DFT results

HSE06 predicts that a (10-10)-oriented surface of InLiSe₂ (No. 166) (d_slab = 6.7 Å) has a computed direct band gap of 2.143 eV. In the lab, bulk InLiSe2 (Pna21) shows a band gap of 2.83 eV (300 K, UV-vis-NIR transmission).
r2SCAN+SOC predicts that a neutral yttrium vacancy (site 2 of 2) in CaHfP₄Y₂ (No. 10) (32-atom host supercell, chemical potentials taken from the elemental phases) (remark: doubtful: it includes the strain energy of another functional's geometry) has a defect formation energy of 7.69 eV.
SevenNet-l3i5 (machine-learned potential) predicts that TiPdGe (P-6m2) has a C11 of 150.4 GPa, a C12 of 209.0 GPa, a C13 of 96.78 GPa, a C33 of 143.5 GPa and a C44 of 42.11 GPa.
r²SCAN predicts that a (010)-oriented surface of Sb₅SeY₆ (No. 12) (d_slab = 6.4 Å) has a mean nearest-neighbor separation of 2.981 Å, a z_max − z_min of the slab's atomic positions of 4.624 Å and a smallest interatomic separation of 2.863 Å.
r²SCAN predicts that a palladium atom occupying a copper lattice site in L12-ordered Au₃Cu (25% Pd doping) has a lattice parameter a of 4.027 Å, an average distance from the dopant site to its 12 nearest neighbors of 2.870 Å and a lattice volume change on a per-atom basis of 1.201 %.
PBEsol gives B20 CrGe (P213) a magnetization M of 0.37 μB/atom.
r²SCAN predicts that a neutral tin-on-selenium antisite (next to 1 Sn and 2 Te) in a sheet of Se₆Sn₂Te (27-atom host supercell, chemical potentials taken from the elemental phases) has a defect formation energy of 1.06 eV.
HLE17 gives YRhPdZn (F-43m) a density of states within about 0.2 eV of the Fermi energy of 0.512 states/eV per atom and a mean Fermi speed of 4.758 10⁵ m/s.